First-principles data

Calculations on cubic BaFeO3 [Pm-3m] with r2SCAN meta-GGA yield a total magnetic moment per atom of 0.8 μ_B/atom. As measured, BaFeO3 (Pm-3m) has a saturation moment per atom of 0.7 μB (cubic perovskite, powder, in a saturating field, magnetisation).
With MS1, we obtain for the (001) face of tantalum diarsenide [I4/mmm] (t_film = 8.5 Å) a density of states within about 0.2 eV of the Fermi energy of 0.505 states/eV per atom.
Calculations on Fe4Co5Al3 [Imm2] with PBEsol+SOC yield a density of states within about 0.4 eV of the Fermi energy of 0.525 states/eV per atom, a largest on-site spin moment of 2.617 Bohr magnetons and a maximum on-site orbital magnetic moment (absolute value) of 0.049 Bohr magnetons.
Calculations on oxygen incorporated on the fluorine sublattice in CaNiF6 [R-3] (1/24 substitution) with HSE06 hybrid DFT yield a cell parameter a of 5.233 Å, a length of lattice vector c of 13.95 Å, an average distance from the dopant site to its nearest neighbor of 1.767 Å and a volume change per atom of 0.174 %.